First-principles data

We ran r2SCAN on defect chalcopyrite ZnAl2Se4 and found that its highest phonon frequency is 399 cm-1, its highest longitudinal phonon frequency at gamma is 399 cm-1, its mean phonon frequency is 196 cm-1, its Debye temperature of the mean phonon frequency is 377 K, its widest phonon gap is 97 cm-1 and its zero point energy is 36.5 meV/atom.

We ran r2SCAN on Zr3Cu4Si4 (Immm) and found that its highest phonon frequency is 402 cm-1, its mean phonon frequency is 219 cm-1, its Debye temperature of the mean phonon frequency is 421 K, its widest phonon gap is 29 cm-1, its zero point energy is 40.8 meV/atom and its isochoric specific heat at 298 K is 0.385 J/(g K).

When alpha-NaN3 is calculated with r2SCAN, the highest phonon frequency is 2272 cm-1, the highest longitudinal phonon frequency at gamma is 2270 cm-1, the mean phonon frequency is 517 cm-1, the Debye temperature of the mean phonon frequency is 991 K, the widest phonon gap is 728 cm-1 and the zero point energy is 96.1 meV/atom.

When NaUI4Cl2 (C2) is calculated with r2SCAN+U (remark: may be too low, without LO-TO splitting), the highest phonon frequency is 305 cm-1.

When YCoB2 (Pnma) is calculated with r2SCAN (remark: may be too low, without LO-TO splitting), the highest phonon frequency is 925 cm-1.

When Mg2VO3 (Immm) is calculated with r2SCAN+U, the highest phonon frequency is 680 cm-1, the highest longitudinal phonon frequency at gamma is 680 cm-1, the mean phonon frequency is 382 cm-1, the Debye temperature of the mean phonon frequency is 733 K, the widest phonon gap is 0 cm-1 and the zero point energy is 71.0 meV/atom.

When NiCu3 (Pm-3m) is calculated with r2SCAN, the highest phonon frequency is 278 cm-1, the mean phonon frequency is 185 cm-1, the Debye temperature of the mean phonon frequency is 354 K, the widest phonon gap is 0 cm-1, the zero point energy is 34.3 meV/atom and the isochoric specific heat at 298 K is 0.373 J/(g K).

We ran r2SCAN on FeNi3 (P63/mmc) and found that its highest phonon frequency is 302 cm-1, its mean phonon frequency is 212 cm-1, its Debye temperature of the mean phonon frequency is 406 K, its widest phonon gap is 0 cm-1, its zero point energy is 39.4 meV/atom and its isochoric specific heat at 298 K is 0.393 J/(g K). In the lab, FeNi3 (phase not stated) shows a Debye temperature of 400 K (calorimetric, approximate value, specific heat).

We ran r2SCAN on PrCuS2 (P21/c) and found that its highest phonon frequency is 315 cm-1, its highest longitudinal phonon frequency at gamma is 315 cm-1, its mean phonon frequency is 173 cm-1, its Debye temperature of the mean phonon frequency is 333 K, its widest phonon gap is 10 cm-1 and its zero point energy is 32.3 meV/atom.

When LaNi4B (P6/mmm) is calculated with r2SCAN, the highest phonon frequency is 581 cm-1, the mean phonon frequency is 225 cm-1, the Debye temperature of the mean phonon frequency is 432 K, the widest phonon gap is 191 cm-1, the zero point energy is 41.9 meV/atom and the isochoric specific heat at 298 K is 0.345 J/(g K).

When GeAsP (C2) is calculated with r2SCAN+rVV10, the highest phonon frequency is 384 cm-1, the highest longitudinal phonon frequency at gamma is 384 cm-1, the mean phonon frequency is 215 cm-1, the Debye temperature of the mean phonon frequency is 413 K, the widest phonon gap is 35 cm-1 and the zero point energy is 40.1 meV/atom.

When LaAu3F12 (R-3c) is calculated with r2SCAN, the highest phonon frequency is 662 cm-1 and the highest longitudinal phonon frequency at gamma is 656 cm-1.

When Sn2O(SO4) (P-421c) is calculated with r2SCAN, the highest phonon frequency is 1164 cm-1, the highest longitudinal phonon frequency at gamma is 1164 cm-1, the mean phonon frequency is 400 cm-1, the Debye temperature of the mean phonon frequency is 768 K, the widest phonon gap is 329 cm-1 and the zero point energy is 74.4 meV/atom.

We ran r2SCAN on post-titanite CaGe2O5 and found that its highest phonon frequency is 794 cm-1, its mean phonon frequency is 410 cm-1, its Debye temperature of the mean phonon frequency is 786 K, its widest phonon gap is 0 cm-1, its zero point energy is 76.2 meV/atom and its isochoric specific heat at 298 K is 0.539 J/(g K).

When Zr2Pt2InSb (I-42d) is calculated with r2SCAN, the highest phonon frequency is 223 cm-1, the mean phonon frequency is 147 cm-1, the Debye temperature of the mean phonon frequency is 282 K, the widest phonon gap is 13 cm-1, the zero point energy is 27.4 meV/atom and the isochoric specific heat at 298 K is 0.177 J/(g K).

When RbCr3S3 (P63/m) is calculated with r2SCAN, the highest phonon frequency is 351 cm-1, the mean phonon frequency is 201 cm-1, the Debye temperature of the mean phonon frequency is 385 K, the widest phonon gap is 19 cm-1, the zero point energy is 37.3 meV/atom and the isochoric specific heat at 298 K is 0.472 J/(g K).

When MgHg2 (I4/mmm) is calculated with r2SCAN, the highest phonon frequency is 221 cm-1, the mean phonon frequency is 90 cm-1, the Debye temperature of the mean phonon frequency is 173 K, the widest phonon gap is 52 cm-1, the zero point energy is 16.7 meV/atom and the isochoric specific heat at 298 K is 0.172 J/(g K).

When Fr2S2 (Immm) is calculated with r2SCAN+rVV10, the highest phonon frequency is 482 cm-1, the mean phonon frequency is 112 cm-1, the Debye temperature of the mean phonon frequency is 214 K, the widest phonon gap is 320 cm-1, the zero point energy is 20.8 meV/atom and the isochoric specific heat at 298 K is 0.187 J/(g K).

When YPt2B2C (I4/mmm) is calculated with r2SCAN, the highest phonon frequency is 1373 cm-1, the mean phonon frequency is 333 cm-1, the Debye temperature of the mean phonon frequency is 639 K, the widest phonon gap is 419 cm-1, the zero point energy is 61.9 meV/atom and the isochoric specific heat at 298 K is 0.233 J/(g K).

We ran r2SCAN on YNiGe3 (Cmmm) and found that its highest phonon frequency is 310 cm-1, its mean phonon frequency is 169 cm-1, its Debye temperature of the mean phonon frequency is 324 K, its widest phonon gap is 0 cm-1, its zero point energy is 31.4 meV/atom and its isochoric specific heat at 298 K is 0.320 J/(g K). In the lab, it shows a Debye temperature of 236 K (from the heat capacity, on a single crystal).

When ScCrO4 (Fddd) is calculated with r2SCAN+U (remark: may be too low, without LO-TO splitting), the highest phonon frequency is 957 cm-1.

When CuO (I4/m) is calculated with r2SCAN, the highest phonon frequency is 592 cm-1, the highest longitudinal phonon frequency at gamma is 585 cm-1, the mean phonon frequency is 318 cm-1, the Debye temperature of the mean phonon frequency is 611 K, the widest phonon gap is 54 cm-1 and the zero point energy is 59.2 meV/atom. Experimentally, CuO (C2/c) has a Debye temperature of 390 K (calorimetric, low-temperature heat capacity).

We ran r2SCAN+U on Rb3FeO3 (C2/m) and found that its highest phonon frequency is 643 cm-1, its highest longitudinal phonon frequency at gamma is 636 cm-1, its mean phonon frequency is 216 cm-1, its Debye temperature of the mean phonon frequency is 414 K, its widest phonon gap is 66 cm-1 and its zero point energy is 40.1 meV/atom.

We ran r2SCAN on ZnSc2O4 (Fd-3m) and found that its highest phonon frequency is 674 cm-1, its highest longitudinal phonon frequency at gamma is 674 cm-1, its mean phonon frequency is 356 cm-1, its Debye temperature of the mean phonon frequency is 683 K, its widest phonon gap is 26 cm-1 and its zero point energy is 66.2 meV/atom.

When Sr2MgMoO6 (I4/m) is calculated with r2SCAN, the highest phonon frequency is 824 cm-1, the mean phonon frequency is 333 cm-1, the Debye temperature of the mean phonon frequency is 640 K, the widest phonon gap is 72 cm-1, the zero point energy is 62.0 meV/atom and the isochoric specific heat at 298 K is 0.501 J/(g K).

When LaH3 (Fm-3m) is calculated with r2SCAN (remark: has imaginary modes; may be too low, without LO-TO splitting), the highest phonon frequency is 1157 cm-1.

When SrCu2S2 (Pnma) is calculated with r2SCAN, the highest phonon frequency is 323 cm-1, the mean phonon frequency is 161 cm-1, the Debye temperature of the mean phonon frequency is 310 K, the widest phonon gap is 0 cm-1, the zero point energy is 30.0 meV/atom and the isochoric specific heat at 298 K is 0.421 J/(g K).

We ran r2SCAN+rVV10 on Ca2ZrSe4 (Pbam) and found that its highest phonon frequency is 270 cm-1, its highest longitudinal phonon frequency at gamma is 270 cm-1, its mean phonon frequency is 145 cm-1, its Debye temperature of the mean phonon frequency is 278 K, its widest phonon gap is 0 cm-1 and its zero point energy is 27.0 meV/atom.

We ran r2SCAN on Ba2Eu2Cu2Ti2O11 (P4/mmm) (remark: has imaginary modes; may be too low, without LO-TO splitting) and found that its highest phonon frequency is 842 cm-1.

We ran r2SCAN on La3Y2Ga3O12 (Ia-3d) and found that its highest phonon frequency is 685 cm-1, its mean phonon frequency is 322 cm-1, its Debye temperature of the mean phonon frequency is 618 K, its widest phonon gap is 8 cm-1, its zero point energy is 59.9 meV/atom and its isochoric specific heat at 298 K is 0.401 J/(g K).

When Ca2MnN3 (C2/c) is calculated with r2SCAN, the highest phonon frequency is 961 cm-1, the highest longitudinal phonon frequency at gamma is 961 cm-1, the mean phonon frequency is 352 cm-1, the Debye temperature of the mean phonon frequency is 675 K, the widest phonon gap is 170 cm-1 and the zero point energy is 65.4 meV/atom.

When CuInF6 (R-3) is calculated with r2SCAN, the highest phonon frequency is 608 cm-1, the highest longitudinal phonon frequency at gamma is 595 cm-1, the mean phonon frequency is 290 cm-1, the Debye temperature of the mean phonon frequency is 556 K, the widest phonon gap is 55 cm-1 and the zero point energy is 53.9 meV/atom.